With DFT-r2SCAN, we obtain for Mn5Co (space group No. 65) an average volume per atom of 13.6 Å3/atom.

With DFT-r2SCAN, we obtain for Ti2Ir (space group No. 63) an average volume per atom of 15.2 Å3/atom.

With r2SCAN+U, we obtain for Li3Mn2Cl7 (space group No. 36) an average volume per atom of 20.3 Å3/atom.

With DFT-r2SCAN, we obtain for Na4Ce3ThS8 (space group No. 166) an average volume per atom of 24.7 Å3/atom.

With DFT-r2SCAN, we obtain for LaFeGa4 (space group Pmma) an average volume per atom of 18.4 Å3/atom.

Calculations on CrMn2Fe (space group No. 123) with DFT-r2SCAN yield an average volume per atom of 12.4 Å3/atom.

Calculations on BeSiSb2 (space group I-42d) with r2SCAN+rVV10 yield an average volume per atom of 24.3 Å3/atom.

Calculations on Ge (space group I4/mmm) with DFT-r2SCAN yield an average volume per atom of 24.2 Å3/atom. Experimentally, Ge (Fd-3m) has a volume of 22.64 Å³/atom (298 K, diffraction).

With r2SCAN+rVV10, we obtain for C12H16Br2CuN2O3 (space group No. 2) an average volume per atom of 10.6 Å3/atom.

With DFT-r2SCAN, we obtain for PdCu5Au2 (space group I4/mmm) an average volume per atom of 13.5 Å3/atom.

With r2SCAN+U, we obtain for BaMn3Ti18O38 (space group P-1) an average volume per atom of 11.0 Å3/atom. When BaMn3Ti18O38 (R-3) is measured, the volume is 10.95 Å³/atom (diffraction).

With DFT-r2SCAN, we obtain for La3Co2Ga4 (space group No. 12) an average volume per atom of 21.7 Å3/atom.

Calculations on YAgZnIn (space group No. 216) with DFT-r2SCAN yield an average volume per atom of 20.4 Å3/atom.

Calculations on RbAlThSe4 (space group P21/m) with r2SCAN+rVV10 yield an average volume per atom of 29.6 Å3/atom.

Calculations on Mn2Rh3Sn (space group No. 65) with DFT-r2SCAN yield an average volume per atom of 14.9 Å3/atom.

With DFT-r2SCAN, we obtain for Fr2TaTe3O12 (space group No. 166) an average volume per atom of 15.6 Å3/atom.

With DFT-r2SCAN, we obtain for Co5RuGa6 (space group No. 65) an average volume per atom of 11.9 Å3/atom.

With r2SCAN+rVV10, we obtain for BaCaCdP2 (space group Cmc21) an average volume per atom of 26.2 Å3/atom.

Calculations on Ba7Sc6Al2O19 (space group No. 194) with DFT-r2SCAN yield an average volume per atom of 15.1 Å3/atom. Experimentally, it has a volume of 15.13 Å³/atom (diffraction).

With DFT-r2SCAN, we obtain for V3Ru7 (space group No. 71) an average volume per atom of 13.4 Å3/atom.

With r2SCAN+rVV10, we obtain for BaSr2Bi2 (space group No. 164) an average volume per atom of 43.8 Å3/atom.

Calculations on VFePd4 (space group No. 123) with DFT-r2SCAN yield an average volume per atom of 14.4 Å3/atom.

Calculations on TlBa5I5 (space group No. 12) with r2SCAN+rVV10 yield an average volume per atom of 47.7 Å3/atom.

Calculations on KBeSnCl5 (space group No. 15) with r2SCAN+rVV10 yield an average volume per atom of 27.6 Å3/atom.